Relaxed structures from a DFT study of Na on Zr's site in HfZrO4 (Cmmm)

They can include metastable forms and reference structures, such as a clean host or a free molecule. Learned potentials proposed many of the starting structures, and made any amorphous part.

A periodic cell (Hf12NaO48Zr11, charge +1), relaxed in r2SCAN with forces of up to 0.27 eV/Å left:
72
Lattice="6.855 -6.8707 0 -6.855 -6.8707 0 0 0 -9.7154" pbc="T T T"
O -1.388 -10.278 -9.687
Hf 3.419 -10.264 -9.656
Hf -0.038 -0.104 -9.696
O 1.306 -10.166 -9.639
O -4.732 -7.407 -9.636
O 2.111 -6.842 -9.64
O -4.051 -8.503 -8.9
O 0.066 -12.474 -8.111
Zr -0.032 -10.457 -8.075
O 3.472 -8.869 -8.065
Zr 3.545 -6.812 -8.083
O -3.469 -4.587 -8.09
O 3.429 -4.581 -8.089
Zr -0.001 -3.432 -8.098
O -0.052 -1.341 -8.051
O -0.209 -8.183 -8.047
Na -3.24 -6.7 -8.003
O 0.065 -5.531 -8.03
O -1.402 -7.743 -7.226
O -1.369 -10.377 -6.462
Hf 3.413 -10.302 -6.503
O 1.316 -10.244 -6.473
O 2.183 -6.87 -6.47
O -1.347 -3.429 -6.474
O 1.359 -3.376 -6.452
Hf -6.736 -6.896 -6.437
Hf 0.21 -6.778 -6.383
O 4.83 -6.783 -6.449
O -4.757 -6.935 -6.326
Hf 3.418 -3.534 -6.319
O -3.336 -8.969 -4.862
O -0.073 -5.53 -4.861
O -3.397 -4.789 -4.878
O 0.037 -12.395 -4.836
Zr -0.005 -10.284 -4.842
O 3.445 -8.988 -4.803
O 0.04 -8.169 -4.835
Zr 3.54 -6.955 -4.825
O 3.403 -4.778 -4.847
Zr -0.047 -3.368 -4.845
O -0.066 -1.286 -4.781
Zr -3.631 -6.867 -4.709
O 2.087 -6.848 -3.278
O 1.339 -3.399 -3.267
Hf -0.036 -13.651 -3.182
Hf -3.432 -10.291 -3.208
O -1.335 -10.34 -3.201
O 1.333 -10.311 -3.222
O -4.804 -6.856 -3.159
O -2.09 -6.862 -3.207
Hf -0.016 -6.886 -3.224
O 4.77 -6.775 -3.169
Hf -3.447 -3.475 -3.207
O -1.374 -3.48 -3.232
O -3.391 -8.969 -1.715
O 3.418 -8.958 -1.652
O 0.072 -5.521 -1.671
Zr 0.006 -10.26 -1.576
O 0.067 -8.157 -1.593
Zr 3.328 -6.89 -1.615
O -3.529 -4.754 -1.554
O 3.373 -4.736 -1.627
Zr -0.018 -3.41 -1.637
O -0.051 -1.315 -1.645
O 0.132 -12.418 -1.489
Zr -3.291 -6.86 -1.5
O -1.941 -6.727 -0.132
Hf 3.365 -3.413 -0.083
O 4.793 -6.842 -0.028
Hf 0.012 -6.712 -0.033
O 1.281 -3.578 -0.042
O -1.353 -3.405 -0.004

A periodic cell (Hf24NaO96Zr23, charge +1), relaxed in r2SCAN with forces of up to 0.12 eV/Å left:
144
Lattice="-13.71 0 0 -6.855 -6.8707 9.7154 -6.855 6.8707 9.7154" pbc="T T T"
Zr -3.321 -0.032 1.615
Na -10.089 0.149 1.654
O -8.266 -0.887 2.455
O -4.698 -0.081 3.218
Hf -13.598 -0.032 3.241
O -15.743 -0.01 3.253
Hf -6.66 0.081 3.317
O -11.601 -0.085 3.364
O -10.245 2.061 4.831
O -3.429 2.071 4.81
Zr -13.733 -3.431 4.859
Zr -6.846 -3.432 4.862
O -17.122 -2.136 4.871
O -10.209 -2.117 4.874
O -13.739 -1.324 4.904
O -6.833 -1.32 4.863
Zr -17.068 -0.038 4.864
O -13.687 1.314 4.864
O -6.956 1.31 4.855
Zr -13.719 3.419 4.862
Zr -10.499 -0.011 4.992
O -4.794 0.008 6.45
Hf -17.161 3.401 6.419
Hf -17.138 -3.473 6.499
O -15.051 -3.471 6.493
O -8.186 -3.471 6.503
O -12.338 -3.39 6.458
O -5.509 -3.445 6.472
O -15.812 0.022 6.507
Hf -13.777 0.039 6.492
O -8.972 -0.042 6.497
Hf -6.892 -0.047 6.508
O -15.061 3.406 6.473
O -12.376 3.407 6.491
Hf -10.301 3.396 6.477
O -8.234 3.397 6.453
O -5.54 3.389 6.461
Hf -10.262 -3.415 6.567
O -11.671 -0.008 6.559
O -13.583 -5.514 8.039
O -17.108 4.733 7.953
O -17.21 -4.773 8.123
O -10.289 -4.774 8.117
Zr -6.819 -3.471 8.117
Zr -13.673 -3.406 8.085
O -17.136 -2.097 8.066
O -10.268 -2.114 8.139
O -13.726 -1.311 8.09
O -6.848 -1.35 8.114
Zr -17.201 -0.022 8.101
O -13.719 1.341 8.128
O -6.926 1.274 8.093
O -17.18 2.11 8.052
O -10.298 2.097 8.12
Zr -6.914 3.389 8.082
Zr -13.742 3.475 8.108
O -10.29 4.733 8.086
O -6.894 5.502 8.071
O -13.651 5.567 8.088
O -6.712 -5.601 8.175
Zr -10.228 0.006 8.177
Hf -13.699 -6.74 9.641
Hf -17.21 3.441 9.591
Hf -10.268 -3.459 9.75
O -8.185 -3.477 9.722
O -19.209 -3.389 9.723
Hf -17.117 -3.43 9.746
O -15.027 -3.436 9.689
O -12.35 -3.434 9.723
Hf -20.559 -0.02 9.739
O -18.492 0.049 9.735
O -15.807 0.048 9.709
Hf -13.719 -0.03 9.702
O -11.635 -0.012 9.733
O -19.293 3.255 9.652
Hf -10.309 3.438 9.732
O -8.233 3.43 9.733
O -15.113 3.474 9.734
O -18.436 6.318 9.75
Hf -20.577 6.767 9.737
O -8.895 6.825 9.688
O -8.93 -0.015 9.764
O -12.411 3.485 9.769
O -11.592 6.815 9.758
O -17.773 5.223 10.489
O -20.485 -5.599 11.306
O -10.266 -4.792 11.333
O -17.128 -4.606 11.332
Zr -20.534 -3.474 11.341
Zr -13.713 -3.433 11.334
O -10.284 -2.128 11.342
O -17.127 -2.013 11.343
O -20.551 -1.345 11.345
O -13.716 -1.329 11.346
Zr -17.129 0.059 11.338
O -13.721 1.285 11.341
O -10.315 2.098 11.34
O -17.148 2.294 11.341
Zr -13.776 3.292 11.342
Zr -20.553 3.397 11.321
O -10.256 4.741 11.348
O -13.646 -5.546 11.362
Zr -10.299 -0.012 11.376
O -20.574 1.298 11.352
O -20.601 5.5 11.358
O -13.921 5.554 11.372
O -21.903 -3.466 12.944
Hf -10.276 -3.462 12.944
Hf -17.142 -3.439 12.909
O -21.911 3.396 12.95
O -12.389 3.456 12.926
O -12.368 -3.466 12.965
O -19.221 -3.433 12.975
O -15.052 -3.414 12.952
O -22.644 -0.01 12.961
Hf -20.562 -0.018 12.955
Hf -13.711 -0.028 12.985
O -11.64 -0.013 12.97
O -18.463 0.054 12.967
O -15.788 0.06 12.958
O -15.088 3.361 12.973
Hf -10.285 3.416 12.963
O -19.197 3.477 12.962
Hf -17.152 3.305 13.139
O -10.282 -2.133 14.542
Zr -13.731 -3.412 14.573
O -17.138 -2.125 14.606
O -20.547 -1.335 14.572
O -13.731 -1.325 14.591
Zr -17.106 -0.082 14.59
Zr -24 -0.015 14.6
O -20.543 1.322 14.566
O -13.692 1.317 14.581
O -17.155 2.094 14.641
O -10.296 2.097 14.571
O -22.616 0.002 16.179
Hf -20.538 -0.009 16.161
O -18.46 -0.024 16.179
O -15.775 0.023 16.216
Hf -13.67 0.006 16.224
O -11.617 -0.017 16.177
Zr -23.884 -0.028 17.838
Zr -17.162 -0.03 17.805
O -22.508 0.107 19.216

A periodic cell (Hf12NaO48Zr11, charge +1), relaxed in HSE06 with forces of up to 0.10 eV/Å left:
72
Lattice="6.855 -6.8707 0 -6.855 -6.8707 0 0 0 -9.7154" pbc="T T T"
O -1.375 -10.278 -9.684
Hf 3.419 -10.265 -9.661
Hf -0.036 -0.101 -9.698
O 1.294 -10.186 -9.645
O -4.717 -7.418 -9.645
O 2.128 -6.84 -9.644
O -4.069 -8.483 -8.914
O 0.074 -12.467 -8.109
Zr -0.032 -10.461 -8.076
O 3.468 -8.862 -8.066
Zr 3.548 -6.817 -8.086
O -3.465 -4.587 -8.086
O 3.431 -4.586 -8.087
Zr -0.004 -3.43 -8.096
O -0.056 -1.345 -8.052
O -0.205 -8.184 -8.041
Na -3.225 -6.702 -7.999
O 0.054 -5.522 -8.033
O -1.369 -7.765 -7.258
O -1.356 -10.384 -6.46
Hf 3.411 -10.299 -6.496
O 1.302 -10.247 -6.472
O 2.193 -6.866 -6.473
O -1.336 -3.431 -6.472
O 1.347 -3.378 -6.452
Hf -6.74 -6.897 -6.432
Hf 0.215 -6.772 -6.384
O 4.812 -6.786 -6.448
O -4.754 -6.93 -6.306
Hf 3.417 -3.539 -6.318
O -3.336 -8.958 -4.866
O -0.069 -5.522 -4.855
O -3.398 -4.794 -4.873
O 0.031 -12.388 -4.833
Zr -0.007 -10.284 -4.838
O 3.443 -8.977 -4.802
O 0.039 -8.174 -4.836
Zr 3.536 -6.953 -4.825
O 3.4 -4.783 -4.844
Zr -0.047 -3.37 -4.843
O -0.071 -1.296 -4.785
Zr -3.64 -6.864 -4.694
O 2.101 -6.849 -3.271
O 1.327 -3.393 -3.265
Hf -0.042 -13.652 -3.184
Hf -3.432 -10.286 -3.21
O -1.327 -10.336 -3.203
O 1.321 -10.309 -3.221
O -4.803 -6.862 -3.157
O -2.099 -6.859 -3.205
Hf -0.016 -6.89 -3.22
O 4.754 -6.782 -3.174
Hf -3.45 -3.474 -3.204
O -1.362 -3.473 -3.231
O -3.381 -8.963 -1.711
O 0.078 -5.512 -1.669
Zr 0.005 -10.262 -1.577
O 3.417 -8.947 -1.649
O 0.067 -8.169 -1.592
Zr 3.33 -6.886 -1.613
O -3.526 -4.762 -1.554
O 3.373 -4.739 -1.626
Zr -0.019 -3.411 -1.635
O -0.056 -1.324 -1.641
O 0.115 -12.411 -1.499
Zr -3.291 -6.861 -1.508
O -1.94 -6.733 -0.157
Hf 3.363 -3.411 -0.079
O 4.786 -6.838 -0.023
Hf 0.022 -6.712 -0.036
O 1.269 -3.567 -0.039
O -1.342 -3.409 -0.002

A periodic cell (Hf12NaO48Zr11, charge +1), relaxed in DD-RSH-CAM with forces of up to 0.15 eV/Å left:
72
Lattice="6.855 -6.8707 0 -6.855 -6.8707 0 0 0 -9.7154" pbc="T T T"
O -1.373 -10.272 -9.681
Hf 3.419 -10.267 -9.661
O -4.713 -7.404 -9.672
O -1.338 -3.409 -9.711
Hf -0.04 -0.102 -9.699
O 1.287 -10.211 -9.645
O 2.139 -6.838 -9.649
O -4.07 -8.459 -8.943
O 0.055 -12.468 -8.106
Zr -0.041 -10.465 -8.075
O 3.458 -8.863 -8.064
Zr 3.546 -6.826 -8.086
O -3.451 -4.577 -8.081
O 3.432 -4.575 -8.088
Zr -0.005 -3.429 -8.092
O -0.045 -1.343 -8.052
O -0.186 -8.177 -8.039
Na -3.232 -6.699 -8.019
O 0.066 -5.521 -8.039
O -1.345 -7.75 -7.275
O -1.356 -10.376 -6.454
O 1.295 -10.259 -6.475
Hf 3.41 -10.299 -6.49
O 2.2 -6.859 -6.472
O -1.331 -3.431 -6.466
O 1.343 -3.39 -6.45
Hf -6.753 -6.894 -6.428
Hf 0.224 -6.766 -6.385
O 4.8 -6.797 -6.447
O -4.768 -6.914 -6.291
Hf 3.416 -3.555 -6.312
O -3.36 -8.966 -4.867
O -0.053 -5.524 -4.851
O -3.409 -4.789 -4.866
O 0.017 -12.391 -4.826
Zr -0.002 -10.285 -4.835
O 3.441 -8.978 -4.801
O 0.048 -8.17 -4.838
Zr 3.533 -6.958 -4.822
O 3.408 -4.788 -4.834
Zr -0.043 -3.37 -4.838
O -0.065 -1.298 -4.789
Zr -3.652 -6.864 -4.692
O 2.108 -6.853 -3.263
O 1.322 -3.395 -3.257
Hf -0.044 -13.661 -3.183
Hf -3.43 -10.284 -3.209
O -1.322 -10.325 -3.208
O 1.316 -10.311 -3.215
O -4.803 -6.858 -3.157
O -2.101 -6.862 -3.213
Hf -0.013 -6.892 -3.219
O 4.75 -6.798 -3.177
Hf -3.451 -3.473 -3.2
O -1.359 -3.467 -3.232
O -3.375 -8.966 -1.713
O 0.077 -5.514 -1.665
Zr 0 -10.262 -1.576
O 3.412 -8.948 -1.643
O 0.068 -8.17 -1.594
Zr 3.336 -6.887 -1.612
O -3.509 -4.759 -1.554
O 3.376 -4.733 -1.621
Zr -0.022 -3.414 -1.633
O -0.06 -1.325 -1.635
O 0.089 -12.417 -1.506
Zr -3.281 -6.866 -1.516
O -1.931 -6.739 -0.175
Hf 3.357 -3.405 -0.081
O 4.782 -6.848 -0.016
Hf 0.028 -6.716 -0.037
O 1.265 -3.55 -0.038

A periodic cell (Hf12NaO48Zr11, charge +1, net moment 2 μB), relaxed in HSE06 with forces of up to 0.11 eV/Å left:
72
Lattice="6.855 -6.8707 0 -6.855 -6.8707 0 0 0 -9.7154" pbc="T T T"
O 1.323 -10.255 -9.708
Hf 3.427 -10.299 -9.678
O -1.367 -10.248 -9.7
Hf -0.017 -6.863 -9.708
Hf 6.689 -6.881 -9.686
O 2.112 -6.807 -9.69
O -4.721 -7.451 -9.638
O -4.322 -8.458 -8.908
O 0.045 -12.409 -8.123
Zr 0.015 -10.294 -8.093
O 3.436 -8.886 -8.082
O 0.049 -8.186 -8.07
Zr 3.439 -6.854 -8.083
O -0.026 -5.541 -8.055
O -3.446 -4.608 -8.1
O 3.436 -4.618 -8.109
Zr -0.02 -3.432 -8.096
O -0.097 -1.328 -8.087
Na -3.223 -6.698 -8.011
O -1.382 -10.261 -6.505
O 1.316 -10.291 -6.458
Hf -6.793 -6.863 -6.467
Hf 0.181 -6.861 -6.463
O 4.783 -6.781 -6.486
Hf -3.436 -3.454 -6.505
O -1.328 -3.429 -6.472
O 1.368 -3.389 -6.492
O -4.814 -6.911 -6.36
O 2.192 -6.799 -6.439
Hf 3.42 -3.639 -6.315
O -1.944 -6.962 -6.238
Zr -0.013 -10.304 -4.852
O -3.391 -9.003 -4.909
O 0.053 -8.199 -4.866
O 0.062 -5.517 -4.866
O -3.406 -4.794 -4.88
Zr -0.019 -3.41 -4.858
O -0.021 -12.397 -4.827
O 3.453 -8.995 -4.821
Zr 3.575 -6.972 -4.827
Zr -3.599 -6.876 -4.843
O 3.448 -4.811 -4.79
O -0.062 -1.314 -4.821
Hf 0.033 -6.853 -3.257
O 2.124 -6.876 -3.286
O 1.342 -3.388 -3.253
O -1.33 -10.293 -3.221
O 1.332 -10.332 -3.249
Hf -3.425 -10.242 -3.237
Hf -6.833 -6.852 -3.197
O -4.756 -6.9 -3.179
O -2.057 -6.89 -3.246
O 4.781 -6.859 -3.165
Hf -3.432 -3.488 -3.231
O -1.34 -3.479 -3.236
O -3.398 -8.991 -1.657
O 3.421 -8.981 -1.654
O 3.415 -4.771 -1.675
Zr 0.024 -10.275 -1.615
O 0.095 -8.194 -1.637
Zr -3.215 -6.868 -1.642
Zr 3.33 -6.938 -1.639
O 0.045 -5.536 -1.642
O -3.476 -4.792 -1.576
Zr -0.005 -3.445 -1.628
O -0.003 -1.327 -1.581
O 0.082 -12.414 -1.541
O -1.996 -6.905 -0.126
Hf 3.422 -3.543 -0.145
O 4.723 -6.811 -0.019
O 1.326 -3.533 -0.014
O -1.33 -3.417 -0.013

A periodic cell (Hf12NaO48Zr11, charge +1, net moment 2 μB), relaxed in DD-RSH-CAM with forces of up to 0.16 eV/Å left:
72
Lattice="6.855 -6.8707 0 -6.855 -6.8707 0 0 0 -9.7154" pbc="T T T"
O -1.364 -10.254 -9.701
O 1.317 -10.263 -9.706
Hf 3.428 -10.293 -9.68
O -4.716 -7.43 -9.654
Hf -0.013 -6.866 -9.709
Hf 6.684 -6.889 -9.687
O 2.12 -6.814 -9.693
O -4.319 -8.42 -8.931
O 0.03 -12.415 -8.122
Zr 0.011 -10.301 -8.092
O 3.435 -8.883 -8.082
O 0.042 -8.188 -8.069
Zr 3.44 -6.86 -8.085
O -0.01 -5.546 -8.057
O -3.44 -4.585 -8.098
O 3.436 -4.609 -8.107
Zr -0.02 -3.44 -8.094
O -0.085 -1.329 -8.087
Na -3.233 -6.664 -8.023
O -1.378 -10.266 -6.498
O 1.311 -10.293 -6.461
Hf -6.8 -6.865 -6.465
Hf 0.189 -6.867 -6.462
O 4.772 -6.791 -6.482
Hf -3.435 -3.447 -6.5
O -1.321 -3.431 -6.469
O 1.366 -3.401 -6.489
O 2.194 -6.802 -6.443
O -4.821 -6.904 -6.343
O -1.955 -6.941 -6.255
Hf 3.421 -3.643 -6.31
O -3.399 -9.007 -4.906
O 0.065 -8.2 -4.863
O 0.061 -5.525 -4.866
O -3.41 -4.788 -4.878
Zr -0.016 -3.414 -4.854
O -0.025 -12.401 -4.826
Zr -0.007 -10.305 -4.849
O 3.453 -8.994 -4.818
Zr 3.566 -6.971 -4.824
Zr -3.605 -6.875 -4.84
O 3.449 -4.812 -4.789
O -0.058 -1.317 -4.82
Hf 0.035 -6.859 -3.257
O 2.129 -6.878 -3.277
O -1.325 -10.292 -3.222
O 1.33 -10.337 -3.243
Hf -3.422 -10.244 -3.24
Hf -6.836 -6.856 -3.197
O -4.753 -6.896 -3.182
O -2.059 -6.891 -3.245
O 4.775 -6.864 -3.172
Hf -3.43 -3.487 -3.23
O -1.334 -3.48 -3.235
O 1.339 -3.393 -3.25
O -3.392 -8.996 -1.659
O 3.419 -8.981 -1.653
O 3.415 -4.769 -1.67
Zr 0.025 -10.279 -1.613
O 0.091 -8.196 -1.636
Zr -3.208 -6.868 -1.645
Zr 3.338 -6.939 -1.639
O 0.048 -5.54 -1.642
O -3.464 -4.787 -1.577
Zr -0.003 -3.448 -1.625
O -0.013 -1.328 -1.585
O 0.069 -12.421 -1.542
O -1.992 -6.897 -0.136
Hf 3.419 -3.546 -0.147
O 4.719 -6.819 -0.015
O 1.325 -3.519 -0.013
O -1.323 -3.418 -0.01
